First-principles data

Task: estimate the HSE06 result for ThZnPN (P4/nmm).
Answer: calculated band gap 1.10 eV

Task: estimate the PBEsol result for lanthanum rhodium silicide (LaRhSi2) (Cmcm).
Answer: coherence length without defects 143 nm, product of λ and the phonons' mean square energy 300 meV², spread of the superconducting gap over the Fermi surface 25 %, London penetration depth without defects 56 nm and logarithmic mean energy of the phonons that couple 15.9 meV

Q: What does HSE06 give for Rh2O3 (R-3c)?
A: The net magnetic moment is 0.00 μB/atom.

Task: estimate the DD-r2SCANH with spin-orbit coupling result for NH4GeI3 (R3m).
Answer: excess of the least direct gap over the band gap by DD-r2SCANH 0.03 eV

Task: estimate the r2SCAN+rVV10 result for 1T-Lu2CCl2.
Answer: hole mass in the heaviest direction 44.75 mₑ, holes' distance to the next band at their edge 0.00 eV, electrons' least distance to the next band, among the states near their edge 3.58 eV, holes' least distance to the next band, among the states near their edge 0.00 eV, distance from the electrons' edge to the other spin's 0.00 eV and distance from the holes' edge to the other spin's 0.00 eV

Q: What does r2SCAN+D4 give for HfSe2 (R-3m)?
A: The highest vibration at Γ, without the longitudinal shift is 222 cm⁻¹.

Q: What does r²SCAN give for ThB2 (thorium diboride) (P6/mmm)?
A: The phonon-limited resistivity at 300 K is 14.0 μΩ cm.

Task: estimate the PET-MAD scaled to r2SCAN, in a cluster expansion on structures that the potential relaxed and DFT didn't result for HfSiS (P4/nmm) (pair: S Si).
Answer: share of antisites at 1000 K by a learned potential's cluster expansion, scaled to DFT 0.0 % and ordering energy by a learned potential's cluster expansion, scaled to DFT 428 meV per atom

Task: estimate the DD-r2SCANH with spin-orbit coupling result for strontium cadmium phosphide (SrCd2P2) (P-3m1).
Answer: calculated band gap 1.67 eV
In the lab, it shows a band gap of 1.29 eV (a direct gap, at 298 K, by photoluminescence, on a powder).

Task: estimate the r²SCAN result for ordered NdTa0.25Nb0.75O4 (P2).
Answer: share of the positive part of the expansion at 300 K that modes with a negative Grüneisen parameter cancel, by r2SCAN 0.0 %

Q: What does r2SCAN+rVV10 give for NdCdOBr3 (R-3m)?
A: The volume is 25.9 Å³/atom.

Task: estimate the r2SCAN+rVV10 result for InAsO4·H2O (P-1).
Answer: calculated band gap 3.15 eV